- tetragonal WRu8 in I4/mmm, tetragonal: PET-OMat-S (machine-learned potential) second-order elastic constant C44 207.0 GPa, VRH Poisson's ratio 0.278, v_L (polycrystal) 6.127 km/s, transverse wave speed c_T in a polycrystalline solid 3.399 km/s, Debye temperature derived from elastic moduli 466.7 K
- orthorhombic Mg3P2O8 in Cmce, orthorhombic, +1% biaxial strain in the (001) plane: DFT-HSE06 calculated band-gap energy 7.01 eV
- tetragonal AuCu2AsSe4 in P-42m, tetragonal: AM05 electronic density of states near the Fermi level (within about 0.2 eV) 0.613 states/eV per atom
- hexagonal TaMo3Se8 in P-6m2, hexagonal, -1.6% biaxial strain in the (0001) plane: DFT (LDA) calculated band-gap energy 0.00 eV
- trigonal Zr3TaAl2C2 in P-3m1, trigonal: vdW-DF2 calculated band-gap energy 0.00 eV
- rhombohedral Sn3NO4F3 in R3, rhombohedral: DFT-HSE06 E_f -1.30 eV/atom
- rhombohedral AgAlS2 in R-3m, rhombohedral: v2-sregTM calculated direct band gap 2.462 eV [measured: AgAlS2 (chalcopyrite, I-42d): band gap 3.13 eV]
- Al4As3Sb in R3m, -1% uniaxial strain along [0001]: HSEsol calculated band-gap energy 1.22 eV
- BaScIrO6 in P312: BLYP (remark: doubtful: it includes the strain energy of another functional's geometry) E_f -2.06 eV/atom
- ZrTaNb6 in Amm2, +2.4% shear strain between [001] and [010]: DFT-PBEsol electronic density of states near the Fermi level (within about 0.2 eV) 1.551 states/eV per atom, E(ε) − E(0) 0.341 meV/atom, τ 0.322 GPa
- cubic Si3As4 in P-43m, cubic, -3% uniaxial strain along [111]: DFT-PBEsol (remark: without LO-TO splitting) highest optical phonon frequency at Γ 430 1/cm
- triclinic Mg2SiGeP2As2 in P1, triclinic, P1 order with 58% unlike pairs: DFT-r2SCAN E_f -0.42 eV/atom
- hexagonal BaMoSe3 in P6_3/mmc, hexagonal: DFT (LDA) electronic density of states near the Fermi level (within about 0.2 eV) 0.451 states/eV per atom, spin polarisation of the electronic states near the Fermi level 62.56 %, highest spin moment of any atom 1.363 μ_B
- orthorhombic In2Al3PAs4 in Imm2, orthorhombic: evGW0@r2SCAN calculated band-gap energy 1.92 eV
- C6H5FN2 in P-1: HSE06+D3(BJ) calculated direct band gap 4.611 eV
- trigonal Ni2Au3CuSn6 in P-31c, trigonal: vdW-DF-cx (remark: doubtful: it includes the strain energy of another functional's geometry) energy relative to the P-31m ordering with 67% unlike pairs 0.392 meV/atom
- C2HgN2Te2 in C2/m: rev-vdW-DF2 (remark: without LO-TO splitting) highest optical phonon frequency at Γ 2120 1/cm
- full-Heusler MnCo2Si, +1% biaxial strain in the (111) plane: DFT-r2SCAN V/N 11.0 Å3/atom [measured: unstrained MnCo2Si (Fm-3m): volume 11.09 Å³/atom (diffraction)]
- hexagonal HfMo6P4 in P-6m2, hexagonal: DFT-HSE06 electronic density of states near the Fermi level (within about 0.4 eV) 0.474 states/eV per atom
- orthorhombic TaCo3Si5 in Imm2, orthorhombic: MS-PBEl electronic density of states near the Fermi level (within about 0.2 eV) 0.386 states/eV per atom
- tetragonal FePt5 in P4/mmm, tetragonal: DFT-r2SCAN magnetization M 0.76 Bohr magnetons per atom
- tetragonal MnCoPd2Pt8 in I4mm, tetragonal: MACE-MPA-0 (machine-learned potential) (remark: without LO-TO splitting) highest optical phonon frequency at Γ 228 1/cm
- orthorhombic BeCd3SeTe3 in Amm2, orthorhombic: DFT-PBEsol minimum optical phonon frequency ω_min at the Γ point (imaginary modes negative) 29.33 1/cm
- trigonal Hf3SSeTe4 in P3m1, trigonal, at 8 GPa: r2SCAN+D3(BJ) volume change -15.52 %
- monoclinic SrMgNiPdSi2 in P2/m, monoclinic: DFT-HSE06 calculated band-gap energy 0.00 eV
- tetragonal TaMoN in P4/nmm, tetragonal, +2% uniaxial strain along [001]: DFT-r2SCAN V/N 12.5 Å3/atom [measured: unstrained TaMoN (P4/nmm): volume 12.34 Å³/atom (diffraction)]
- Ca2RuAu3O6 in C2/m: DFT-r2SCAN magnetization M 0.25 Bohr magnetons per atom
- tetragonal Ti4NbMoNi2 in P4/mmm, tetragonal: DFT-PBEsol bulk elastic modulus 165 GPa
- orthorhombic Mn3Co4Al in Cmmm, orthorhombic, Cmmm order with 33% unlike pairs: DFT-r2SCAN magnetization M 1.53 Bohr magnetons per atom
- Zr6SiAs2 in P-62m: PET-OMAD-S (machine-learned potential) second-order elastic constant C44 70.88 GPa, VRH Poisson's ratio 0.287, v_L (polycrystal) 5.382 km/s, transverse wave speed c_T in a polycrystalline solid 2.941 km/s, Debye temperature derived from elastic moduli 364.1 K
- trigonal Zr3VIn2C2 in P3m1, trigonal: r2SCAN+rVV10 calculated band-gap energy 0.00 eV
- rhombohedral Pt2NiTi3 in R3m, rhombohedral: DFT-PBEsol V/N 17.4 Å3/atom